kesterite Cu2ZnSnSe4 (I-4), +1% biaxial strain in the (001) plane by r2SCAN meta-GGA => volume per atom 23.3 Å³ per atom [measured: unstrained Cu2ZnSnSe4 (I-42m): volume 22.93 Å³/atom (diffraction)]
BeI4Zn (I222, No. 23) by HSE06+D3 => volume per atom 38.8 Å³ per atom
CuNiRhZr (Pmmm, No. 47) by MACE-MPA-0 (machine-learned potential) => volume per atom 14.5 Å³ per atom
AlGaHgSeTe3 (P1, No. 1) by PBEsol+D3(BJ) => volume per atom 28.3 Å³ per atom
AsSb3Se4Te2 (Pm, No. 6) by rev-vdW-DF2 => volume per atom 28.8 Å³ per atom
GeTaV (P4/nmm, No. 129) by r2SCAN+SOC => volume per atom 15.2 Å³ per atom
ReAlSn (I4mm) by WC => volume per atom 16.3 Å³ per atom
AuBiSn (F-43m, No. 216) by r2SCAN meta-GGA => volume per atom 27.2 Å³ per atom
Br2ClFrMn (Cmcm, No. 63) by r2SCAN+rVV10 (remark: not the ground state) => volume per atom 31.4 Å³ per atom
ordered AlGaTe0.5S0.5Se2 (Pm, No. 6) by DFT-LDA => volume per atom 22.8 Å³ per atom
ordered Ga0.25Al0.75As0.25Sb0.75 (Amm2, No. 38), at 2 GPa by rev-vdW-DF2 => volume per atom 27.5 Å³ per atom
I2K (C2/m, No. 12) by vdW-DF2 => volume per atom 50.6 Å³ per atom